DFT results

crystal & symmetry & system & theory & remark & result & expt. \\
\hline
Mo5Cr2 & Fmmm & - & MACE-MPA-0 (machine-learned potential) & - & bulk modulus K 299 GPa & - \\
Cs2AgInCl6 double perovskite & Fm-3m & +1% uniaxial strain along [111] & HSE06@PBE & - & calculated lowest direct band-gap energy E_dir 2.260 eV & - \\
Nb2W2S7Se & P3m1 & - & GFN1-xTB (tight binding) & - & calculated band-gap energy 0.00 eV & - \\
monoclinic ordered RuGe0.5Si0.5 & #4 & uniaxially strained by -0.75% along [010] & HSE06@PBE & doubtful: the k-points may have missed a band edge, or a crossing of bands & calculated lowest direct band-gap energy E_dir 0.334 eV & unstrained RuGe0.5Si0.5 (alloy, P213): band gap = 0.2 eV (electrical transport) \\